First-principles data

Task: estimate the r2SCAN+rVV10 result for KRh2P2 (I4/mmm).
Answer: D(E) averaged from about 0.2 eV below to about 0.2 eV above EF 0.276 states/eV per atom

Task: estimate the MEAM (force field) result for L11 PtCu (at 3 GPa).
Answer: V/N 13.6 A^3/atom

Q: What does TPSS give for cooperite (platinum(II) sulfide) (at 2.5 GPa)?
A: The calculated band gap is 0.54 eV.
In experiments on PtS (P42/mmc) at ambient pressure, the optical gap is 1.4 eV (at an unstated temperature, by diffuse reflectance).

Q: What does HSE06@PBE give for β-Mg3As2 (P-3m1)?
A: The calculated band gap is 1.54 eV.
As measured, Mg3As2 (cubic, Ia-3) has a band gap of 2.6 eV.

Task: estimate the PBEsol result for B2 ruthenium aluminide (Pm-3m).
Answer: electrical resistivity at 300 K 6.7 μΩ cm
In the lab, it shows a resistivity of 14.3 μΩ cm (polycrystal, 300 K, van der Pauw).

Task: estimate the SevenNet-l3i5 (machine-learned potential) result for perovskite Ti3AlC.
Answer: V/N 14.6 A^3/atom

Task: estimate the LAK result for ordered In0.5Ga0.5P (P3m1) ([0001] axis strained uniaxially by +1.2%).
Answer: calculated band gap 1.27 eV
In the lab, unstrained In0.5Ga0.5P (alloy, F-43m) shows a band gap of 1.92 eV (298 K, totally disordered alloy, near 1:1 Ga:In).

Task: estimate the PBEsol result for hexagonal-diamond Ge (P63/mmc).
Answer: Hill shear modulus 46.15 GPa, isotropic Young's modulus in the Voigt–Reuss–Hill (VRH) scheme 112.3 GPa, C11 134.5 GPa, C12 37.21 GPa, C13 25.09 GPa and C33 150.8 GPa
When Ge (Fd-3m) is measured, the shear modulus is 54.8 GPa and the Young's modulus is 132 GPa.

Q: What does SCAN give for ordered Sc0.5In0.5N (P4/nmm)?
A: The average electron effective mass is 0.35 m_e.

Task: estimate the WC result for cubic cesium potassium antimonide.
Answer: calculated band gap 1.06 eV
In experiments on it, the band gap is 1.0 eV (cubic, AlCu2Mn type, p-type).

Q: What does r2SCAN give for FeP2 (iron diphosphide) (Pnnm) (with the lattice vectors of RuP2)?
A: The calculated smallest direct gap is 0.673 eV.

Task: estimate the PBEsol result for AlSb (aluminum antimonide) (F-43m) (at 4 GPa).
Answer: a-axis lattice constant 6.037 angstrom, ρ_calc 4.490 g/cc, average nearest-neighbour interatomic distance 2.614 angstrom, minimum distance from Sb to its nearest neighbors 2.614 angstrom, maximum distance from Sb to its first-shell neighbors 2.614 angstrom and volume change -6.236 %
As measured, AlSb (F-43m) at ambient pressure has a density of 4.18 g/cm³ (solid at its melting point). As measured, AlSb (sphalerite, F-43m) at ambient pressure has a = 6.136 Å (298 K).

Task: estimate the PBEsol result for alpha-magnesium hydride.
Answer: Hill shear modulus 32.61 GPa, isotropic Young's modulus in the Voigt–Reuss–Hill (VRH) scheme 80.83 GPa, C11 68.54 GPa, C12 41.27 GPa and C13 31.22 GPa

Q: What does PET-OMAD-S (machine-learned potential) give for Hf2Ge (I4/mcm) (+1.2% (001) biaxial strain)?
A: The strain energy Es is 3.580 meV atom⁻¹ and the mean biaxial stress (tension positive) is 2.542 GPa.

Task: estimate the Stillinger-Weber (force field) result for zinc-blende ZnSe (-2% (111) biaxial strain).
Answer: lowest optical phonon frequency at Γ (imaginary shown as negative) 343.3 cm-1

Q: What does r2SCAN give for RuS2 (P42/mnm)?
A: The D(E) averaged from about 0.2 eV below to about 0.2 eV above EF is 0.355 states/eV per atom.

Q: What does r2SCAN give for ScCu2 (I4/mmm)?
A: The V/N is 14.8 A^3/atom.

Task: estimate the PBEsol result for InGaAlP3 (Imm2).
Answer: a-axis lattice constant 3.948 angstrom, length of lattice vector b 3.955 angstrom, cell length c 16.81 angstrom, ρ_calc 3.852 g/cc and average nearest-neighbour interatomic distance 2.397 angstrom

Q: What does LDA give for PdPtSn2 (P-3m1) (remark: doubtful: it includes the strain energy of another functional's geometry)?
A: The ΔHf is -0.53 eV atom⁻¹.

Q: What does PBE give for antifluorite Na2Se (Fm-3m) (at 3 GPa)?
A: The harmonic average of the effective mass of holes over crystal directions is 0.763 m_e.

Q: What does RPBE give for SnZnS2 (P-4m2)?
A: The V/N is 27.5 A^3/atom.

Task: estimate the PBEsol result for zinc-blende SiGe (F-43m) (+0.5% biaxial strain in the (001) plane).
Answer: compression modulus 79 GPa

Q: What does r2SCAN give for ScTiN2 (P4/nmm) ((2+2) SL)?
A: The 300 K lattice-scattering resistivity in the basal plane is 45.29 μΩ cm, the phonon-limited electrical resistivity ρc at room temperature is 185.1 μΩ cm, the EPC constant λ is 0.834 and the electronic mean free path ℓ at room temperature is 3.291 nm.

Task: estimate the PET-OMAD-S (machine-learned potential) result for rock-salt hafnium carbide (+3% [001] uniaxial strain, lateral dimensions fixed) (remark: without LO-TO splitting).
Answer: highest Γ-point phonon frequency 398 cm-1

Task: estimate the MACE-MPA-0 (machine-learned potential) result for NbMoCo6 (P-6m2).
Answer: compression modulus 233 GPa

Q: What does GW (G0W0@PBE) give for InAl3Sb2As2 (P-4m2)?
A: The calculated smallest direct gap is 1.544 eV.

Q: What does PET-OMat-S (machine-learned potential) give for ordered AlP0.5Sb0.5 (P3m1) (-3% (0001) biaxial strain)?
A: The V/N is 24.2 A^3/atom.

Q: What does r2SCAN+SOC give for NbWC (P4/nmm)?
A: The ΔHf is -0.42 eV atom⁻¹.

Q: What does PBEsol give for CuRu3 (P4/mmm)?
A: The C13 is 225.2 GPa, the C33 is 345.5 GPa, the C44 is 191.3 GPa, the orientationally averaged unscreened plasma frequency is 7.114 eV, the Drude ħω_p (ab-plane component) is 7.851 eV and the bare c-axis plasma frequency ωp,c is 5.340 eV.

Task: estimate the PBEsol result for delta-TiCu.
Answer: ρλ perpendicular to the c-axis 4.721 10⁻¹⁶ Ω m² and ρλ figure of merit for c-axis transport 7.673 10⁻¹⁶ Ω m²

Q: What does PET-OMat-S (machine-learned potential) give for rosiaite (lead metaantimonate) (at 6 GPa)?
A: The V/N is 14.3 A^3/atom.
In experiments on PbSb2O6 (P-31m) at ambient pressure, the volume is 14.49 Å³/atom (diffraction).

Q: What does PET-OMAD-S (machine-learned potential) give for rock-salt scandium monosulfide?
A: The ΔHf is -2.03 eV atom⁻¹.
When it is measured, the formation enthalpy is -413 kJ/mol (NaCl type, 298 K).